| Compound | Symmetry | Theory | Enthalpy of formation [eV/atom] | experiment |
|---|---|---|---|---|
| Cu$_2$SnSeS$_2$ | Cc, no. 9 | r2SCAN+rVV10 | -0.40 | - |
| Fe$_4$In | I4/m, no. 87 | DFT-r2SCAN | 0.15 | - |
| BaNi4Sn12 | Im-3 | DFT-r2SCAN | -0.18 | - |
| CaMg3O4 | Pm-3m | r2SCAN+rVV10 | -2.94 | - |
| Ca$_2$Pd$_2$Ga | Fdd2, no. 43 | DFT-r2SCAN | -0.79 | - |
| Mo2Te3Se | P3m1 | HSE06+D3 | -0.43 | - |
| MgFeGaO$_4$ | P4$_1$22, no. 91 | r2SCAN+U | -2.29 | - |
| MoZn$_3$ | Pm-3m, no. 221 | DFT-r2SCAN | -0.08 | - |
| Mn$_2$FeGaN | C2/m, no. 12 | DFT-r2SCAN | -0.33 | - |
| BaInBi | P3m1, no. 156 | r2SCANh | -0.80 | - |
| PdCd$_3$ | I4/mmm, no. 139 | DFT-r2SCAN | -0.26 | - |
| SrAl$_2$Te$_2$Se$_2$ | Cccm, no. 66 | r2SCAN+rVV10 | -1.21 | - |
| Ga$_2$S$_3$ | C2/c, no. 15 | DFT-r2SCAN | -0.24 | Ga2S3 (Cc): formation enthalpy -122.8 kcal/mol (298 K) |
| stannite-type CuZn$_2$InSe$_4$ | - | HSE06+D3 | -0.68 | - |
| Sr$_{10}$Fe$_{10}$O$_{29}$ | Pmmm, no. 47 | DFT-r2SCAN | -2.30 | - |
| Te$_2$O$_3$F$_2$ | P-1, no. 2 | HSE06+D3 | -1.43 | - |
| wurtzite ZnTe | P63mc | r2SCAN+rVV10 | -0.53 | ZnTe (F-43m): formation enthalpy -119.2 kJ/mol (experimental value from handbooks) |
| Ba3SrO4 | Pm-3m | DFT-r2SCAN | -2.78 | - |
| Pt$_3$PbP | P4/nmm, no. 129 | DFT-r2SCAN | -0.36 | - |
| MgPtAl$_2$ | Cmcm, no. 63 | DFT-r2SCAN | -0.77 | - |
| Tm$_2$MgSe$_4$ spinel | - | r2SCAN+rVV10 | -1.97 | - |
| cubic KAlO$_2$ | - | DFT-r2SCAN | -2.73 | KAlO2 (Pbca): formation enthalpy -1141 kJ/mol (298 K) |
| Rh$_{16}$W$_7$TeO$_{48}$ | Fmmm, no. 69 | DFT-r2SCAN | -1.47 | - |
| Ca3Ga4O9 | Cmm2 | DFT-r2SCAN | -2.57 | - |
| Nb$_5$C$_2$ | C2/c, no. 15 | DFT (LDA) | -0.38 | - |
| Sm$_2$W$_3$Si$_4$ | P2$_1$/c, no. 14 | DFT-r2SCAN | -0.48 | - |
| Ir$_2$TaGa | P4/mmm, no. 123 | DFT-r2SCAN | -0.64 | - |
| MgTa$_2$N$_3$ | P6$_3$/mcm, no. 193 | r2SCANh | -1.43 | - |
| TiAg$_2$ | P4/nmm, no. 129 | DFT-r2SCAN | -0.03 | - |
| Hf$_3$PtN | Cmcm, no. 63 | DFT-r2SCAN | -1.39 | - |
| Mg8Hg7PbSi16As32 | I-4 | r2SCANh | -0.24 | - |
| DyPt2In | P6_3/mmc | r2SCAN+rVV10 | -1.09 | - |